stishovite (SiO2), [001]–[110] shear strain: +2.25% by HSE06@PBE -> computed band gap Eg 7.73 eV [lab value: unstrained SiO2 (P42/mnm): optical gap 8.75 eV (single crystal, 290 K, optical absorption threshold)]
Ba3SeTe2 [P-6m2] by PET-OMat-S (machine-learned potential) -> ΔHf -1.81 eV atom⁻¹
HfTaBa2O6 [P4/mmm] by MACE-MPA-0 (machine-learned potential) -> Voigt–Reuss–Hill shear modulus 79.93 GPa, aggregate Young's modulus Y (VRH) 204.8 GPa, single-crystal elastic constant C11 292.0 GPa, single-crystal elastic constant C12 88.77 GPa, single-crystal elastic constant C13 90.58 GPa, single-crystal elastic constant C33 278.3 GPa
MoWS2Se2 [P-6m2], uniaxially strained by +1% along [1-100], zero transverse strain by LDA -> electron band mass 0.60 m0
Cd2Zn3S4Se [R3m] by PBEsol -> computed band gap Eg 1.14 eV
La3GeI5 [P-1] by PBEsol -> ρ_calc 5.308 g/cm^3, average distance from each atom to its closest neighbor 3.014 Å, lattice parameter a 8.454 Å, unit-cell parameter b 9.793 Å, length of lattice vector c 9.904 Å, avg. 1NN shell distance (Ge site) 2.316 Å
Fe2Li2PAs [P4mm], (110) in-plane biaxial strain of +3% by MACE-MPA-0 (machine-learned potential) -> V/N 14.6 Å^3/atom
SnSi3Ge4 [P-43m], +2% biaxial strain in the (001) plane by PBEsol (remark: without LO-TO splitting) -> highest Γ-point phonon frequency 369 cm-1
SnMgAs2 [I-42d], in the unit cell of MgGeAs2 by GLLB-SC -> computed minimum direct band gap 2.013 eV
ordered Ge0.5Si0.5C [P-6m2], -1% uniaxial deformation along [0001] by PBE+D3(BJ) (remark: without LO-TO splitting) -> highest Γ-point phonon frequency 922 cm-1
SnHfS4 [P3m1], (0001)-plane biaxial strain: +2%, cell clamped out of plane by PET-OMat-S+D3(BJ) (machine-learned potential) -> total energy per atom referenced to zero strain 9.217 meV/atom, avg. in-plane stress (+ = tension) 3.158 GPa
simple cubic Bi by PET-MAD-S 1.6 (machine-learned potential) -> Voigt–Reuss–Hill shear modulus 23.24 GPa, aggregate Young's modulus Y (VRH) 59.81 GPa, single-crystal elastic constant C11 119.5 GPa, single-crystal elastic constant C12 10.27 GPa, single-crystal elastic constant C44 12.00 GPa [lab value: Bi (R-3m): shear modulus 12 GPa, Young's modulus 31.7 GPa (298 K)]
Al8Ni7Co [Pmmm] by BLYP (remark: doubtful: it includes the strain energy of another functional's geometry) -> ΔHf -0.60 eV atom⁻¹
Cu3PS4 [Pm], +0.8% biaxial strain in the (001) plane by PBEsol -> DOS within ~0.2 eV of EF 0.387 states/eV per atom, total energy per atom referenced to zero strain 0.958 meV/atom
GeSnO3 [Pm-3m] by vdW-DF-cx -> bulk modulus 166 GPa
GeSi3O8 [C2], -1.2% uniaxial strain along [010] by PBEsol -> lattice parameter a 7.124 Å, unit-cell parameter b 7.025 Å, length of lattice vector c 7.006 Å, ρ_calc 2.699 g/cm^3, average distance from each atom to its closest neighbor 1.634 Å, shortest O nearest-neighbour distance 1.619 Å
EuGeN2 [P3m1], in the unit cell of EuSnN2 by PBE -> average distance from each atom to its closest neighbor 2.075 Å, average distance from the Ge site to its 4 nearest neighbors 2.148 Å
CSi7 [Pm], -1.5% uniaxial deformation along [100] by PBE -> computed band gap Eg 0.00 eV
tetragonal CsO2, (001) in-plane biaxial strain of +1% by PBEsol -> lowest optical-branch frequency at the BZ center (negative for an imaginary mode) 118.1 cm-1
Ti2WHfSi4 [Pm], +2% uniaxial deformation along [010] by PBEsol -> lattice parameter a 4.973 Å, unit-cell parameter b 3.777 Å, length of lattice vector c 6.373 Å, ρ_calc 7.914 g/cm^3, average distance from each atom to its closest neighbor 2.497 Å, shortest Si nearest-neighbour distance 2.416 Å
ordered GaTe0.75Se0.25 [P-3m1], P-3m1 ordering, 17% unlike pairs by PBE+D3(BJ) -> ΔHf -0.35 eV atom⁻¹
CdCuNaTe2 [P-4m2] by SCAN -> electron band mass 0.08 m0
TiCuKN2 [P-4m2], (001)-plane biaxial strain: +1%, cell clamped out of plane by LDA -> lowest optical-branch frequency at the BZ center (negative for an imaginary mode) 98.49 cm-1
Co4GeTi [P-6m2], at 5 GPa by PBE -> volume change -2.586 %
TaAlO4 [Cmc21] by SevenNet-l3i5 (machine-learned potential) -> V/N 11.7 Å^3/atom [lab value: TaAlO4 (C2/m): volume 11.73 Å³/atom (diffraction)]
SnPbAl2O6 [P4/mmm] by r2SCAN -> V/N 13.7 Å^3/atom
InRuSn4 [I4/mcm] by PBEsol (remark: without LO-TO splitting) -> highest Γ-point phonon frequency 171 cm-1
Ta2N [P-3m1], -3.6% uniaxial deformation along [0001] by PBEsol -> lattice parameter a 3.124 Å, length of lattice vector c 4.647 Å, ρ_calc 15.89 g/cm^3, average distance from each atom to its closest neighbor 2.149 Å, shortest Ta nearest-neighbour distance 2.149 Å, distance from Ta to its farthest first-shell neighbor 2.149 Å [lab value: unstrained Ta2N (Mo2C type, pseudohexagonal, P-3m1): a = 3.048, c = 4.918 Å; unstrained Ta2N (hexagonal): density 15.8 g/cm³]
GaInAsSb [Pmm2], (100) in-plane biaxial strain of +1.6% by PET-OMat-S (machine-learned potential) -> V/N 30.5 Å^3/atom
NbTaMgO6 [P-421m], (100)-plane biaxial strain: +3%, cell clamped out of plane by PBEsol -> computed minimum direct band gap 2.290 eV
LiInBr2I2 [P2/m], -1% biaxial strain in the (100) plane by HSE06@PBE -> computed minimum direct band gap 2.515 eV
AuPb2SbS4 [Pmmm], at 1.5 GPa by vdW-DF-cx -> DOS within ~0.2 eV of EF 0.153 states/eV per atom